Computed values

At the r2SCAN+U level, VAlMg30O32 (P4/mmm, No. 123) shows a magnetisation of 0.059 T and a spin polarisation at Fermi level of 2 %.
At the r2SCAN+rVV10 level, NbCrTe5 (P21/m, No. 11) shows an electrons per atom (filled shells, Te 5p) of 4.2 and a band centre from the Fermi level (filled shells, Te 5p) of -3.25 eV.
According to DFT-r2SCAN, ZnNi2Ce (P63/mmc, No. 194) has a volume of 15 Å³ per atom. In experiments on it, the volume is 15.09 Å³/atom (293 K, diffraction).
At the DFT-r2SCAN level, Nd3IrO7 (P21/c) shows a net moment without 4f moments of 0.00 μB per formula unit.
According to DFT-r2SCAN, lead titanate (P21/c, No. 14) has a mean Bader charge (Pb) of 1.40 e, a mean Bader charge (Ti) of 2.29 e and a mean Bader charge (O) of -1.23 e.
At the r2SCAN+rVV10 level, C11H12O2S2 (P21, No. 4) shows a mean Bader charge (C) of -0.08 e, a mean Bader charge (H) of 0.07 e, a mean Bader charge (O) of -1.33 e and a mean Bader charge (S) of 1.34 e.
At the r2SCAN+rVV10 level, ErSb (Pm-3m) shows a states at Fermi level with spin-orbit coupling of 0.39 per eV per atom.
At the DFT-r2SCAN level, GaInAu2La (P4/nmm, No. 129) shows an electrons per atom (filled shells, Ga 4p) of 2.3 and a band centre from the Fermi level (filled shells, Ga 4p) of -3.08 eV.
According to DFT-r2SCAN, AgBiO(AsO4) (C2/c) has a sunlight absorbed by an opaque piece of 80 %, a daylight through a 10 nm film of 87 %, a width of hyperbolic range of 0.29 eV and a mean interband ε2 from 800 to 2500 nm of 3.7.
At the DFT-r2SCAN level, Sn3PdRh5 (P63/mcm, No. 193) shows an electrons per atom (filled shells, Rh 4d) of 8.4, a band centre from the Fermi level (filled shells, Rh 4d) of -2.37 eV, an electrons per atom (filled shells, Pd 4d) of 9.4, a band centre from the Fermi level (filled shells, Pd 4d) of -2.66 eV, an electrons per atom (filled shells, Sn 5s) of 1.3 and a band centre from the Fermi level (filled shells, Sn 5s) of -8.31 eV.
At the DFT-r2SCAN level, GaCu8 (I4/mmm, No. 139) shows an absorption of a small sphere in water (400 to 700 nm) of 28 μm²/μm³ and an absorption of a small sphere in water (700 to 1350 nm) of 0.93 μm²/μm³.
At the DFT-r2SCAN level, GaZnMgBa (R3m, No. 160) shows a unscreened plasma energy of free electrons of 3.49 eV, a least unscreened plasma energy over polarisations of 2.58 eV, a lowest plasmon of 9.83 eV, a plasmonic quality −ε1/ε2 at 633 nm of 0.45, a sunlight absorbed by an opaque piece of 44 % and a daylight through a 10 nm film of 34 %.
At the DFT-r2SCAN level, YHfGe (I4/mmm) shows a field gradient Vzz (Ge) of -0.28 ×10²¹ V/m², a field gradient's asymmetry (Ge) of 0.00, a quadrupole coupling size (Ge) of 1.34 MHz and a highest NQR line (Ge) of 0.223 MHz.
According to r2SCAN+rVV10, Rb2LaUTe4 (P2/m) has a hole mass (along b) of 1.9 m_e and a hole mass (at 4° from a) of 8.0 m_e.
According to DFT-r2SCAN, Al4Ti2Sc (I4/mmm, No. 139) has a net moment of 0.0 μB per atom.
According to r2SCAN+rVV10 shifted to the HSE06 gap, C36H30N4 (P-1, No. 2) has a refractive index at 589 nm (at 24° from b) of 2.71, a refractive index at 589 nm (at 21° from a) of 1.46 and a refractive index at 589 nm (nearly perpendicular to the ab plane) of 2.30.